Simulation summary

DFT (PBEsol) gives Hf2PdAg (Fm-3m, no. 225) a mean atomic volume of 18.4 Å3/atom.

DFT (PBEsol) gives Ca5AsP7 (Cm) (remark: doubtful) a static relative permittivity of 17.4.

PET-OMat-S (machine-learned potential) predicts that B5P3NSb (R3m, no. 160) has a softest optical mode frequency at q = 0 (negative if unstable) of 92.00 cm-1.

hybrid DFT (HSE06) predicts that dilithium oxide (P42/mnm, no. 136) (+0.75% axial strain in the [100] direction) has a calculated electronic band gap of 5.19 eV. When unstrained Li2O (Fm-3m) is measured, the band gap is 8.0 eV.

DFT (PBEsol) predicts that TiMo3Si2C6 (P3m1) (-0.75% uniaxial strain along [0001]) has a mean atomic volume of 11.8 Å3/atom.

TASK predicts that LiLa2CuO2S2 (P-4m2) (+1.6% biaxial strain in the (100) plane) has a calculated electronic band gap of 2.88 eV.

PET-OMAD-S (machine-learned potential) predicts that PbGe3Si (Imm2) has a softest optical mode frequency at q = 0 (negative if unstable) of 24.21 cm-1.

DFT (r2SCAN) gives Co2ZnSn (Fm-3m, no. 225) an E_f of 0.09 eV atom⁻¹.

DFT (PBEsol) gives Zr2PdGa (P4/mmm, no. 123) an electron-phonon resistivity at 300 K of 24.6 μΩ-cm.

BLYP gives Rh4GaAlSn2 (Pmmm, no. 47) (keeping the Co4GaAlSn2 lattice) a mean density of states in a window of roughly ±0.2 eV centred on EF of 0.690 states/eV per atom.

DFT (r2SCAN) gives Na4H4TeSSe2 (Cm, no. 8) a density ρ of 2.836 g/cm³, an average nearest-neighbor distance of 1.906 angstrom, a unit-cell edge length a of 8.269 angstrom, a lattice parameter b of 9.550 angstrom, a length of lattice vector c of 6.894 angstrom and a lattice angle β of the conventional cell of 117.2 deg.

MS0 gives Al5PAsSb3 (Imm2, no. 44) an E_f of -0.39 eV atom⁻¹.

PET-OMAD-S (machine-learned potential) gives ZrNi5 (Cmmm, no. 65) (+1.6% [010] uniaxial strain, lateral dimensions fixed) (remark: without LO-TO splitting) a maximum zone-center phonon frequency (no LO-TO splitting) of 256 cm-1.

PET-OMat-S (machine-learned potential) gives InGaAl4P2Bi4 (Cm) an E_f of -0.07 eV atom⁻¹.

DD-r2SCANH gives BaSrSn2Te4 (P2/m, no. 10) a calculated direct gap Eg,dir of 1.853 eV.

PBEsol+D3(BJ) gives Mg7HgO8 (Pmmm, no. 47) a conduction-band effective mass of 0.33 mₑ.

DFT (PBEsol) predicts that LaZnGa3 (I-4m2, no. 119) has a mean atomic volume of 19.3 Å3/atom.

GFN1-xTB (tight binding) predicts that ZrSe3 (P21/m) (+2% uniaxial strain along [010]) has an elastic strain energy of 2.371 meV atom⁻¹ and a uniaxial stress σ (positive in tension) of 1.789 GPa.

hybrid DFT (HSE06) gives NaEuS2 (R-3m, no. 166) a max. atomic spin moment ms of 6.127 μ_B.

MACE-MPA-0 (machine-learned potential) gives LaNiP (I41md) (on the lattice of LaNiAs) (remark: without LO-TO splitting) a maximum zone-center phonon frequency (no LO-TO splitting) of 231 cm-1.

DFT (PBEsol) gives Mo5RuCuAl (Pmm2, no. 25) an electron-phonon resistivity at 300 K of 38.3 μΩ-cm.

GW (G0W0@HSE06) predicts that LaPbSbO6 (P312, no. 149) has a calculated direct gap Eg,dir of 4.482 eV.

MACE-MPA-0 (machine-learned potential) gives LiTaO2 (P63/mmc, no. 194) a mean atomic volume of 9.9 Å3/atom.

MACE-MPA-0 (machine-learned potential) predicts that HfRu2P2 (I4/mmm, no. 139) has a mean atomic volume of 14.7 Å3/atom.

Stillinger-Weber (force field) predicts that Hg3SSe2 (P3m1, no. 156) has a mean atomic volume of 27.1 Å3/atom.

DFT (PBEsol) predicts that La3N2S (P-3m1, no. 164) has a mean atomic volume of 20.1 Å3/atom.

optPBE-vdW predicts that SrCaAg2Ga2 (P-3m1, no. 164) has a single-crystal elastic constant C33 of 45.06 GPa, a single-crystal elastic constant C44 of 20.15 GPa, a Poisson's ratio (Hill) of 0.295, a polycrystalline longitudinal elastic wave velocity vl of 3.587 km/s, an isotropic aggregate VS of 1.936 km/s and an elastic Debye temperature θD of 221.4 K.

hybrid DFT (HSE06) gives Zn2Sn2P3Sb (C2, no. 5) an average distance from Zn to its 4 nearest neighbors of 2.467 angstrom.

SOGGA gives InGaAlBAs4 (I-4, no. 82) a conduction-band effective mass of 0.11 mₑ.

PET-OMat-S+D3(BJ) (machine-learned potential) gives ZnSbI (Cmcm) a mean atomic volume of 33.3 Å3/atom.

hybrid DFT (HSE06) predicts that dithallium selenide (P-3m1, no. 164) (keeping the In2Se lattice) has a mean density of states in a window of roughly ±0.2 eV centred on EF of 0.119 states/eV per atom.

SCAN gives antiperovskite Ca3SnO (Pm-3m) a mean atomic volume of 22.4 Å3/atom. In experiments on it, the volume is 22.59 Å³/atom (diffraction).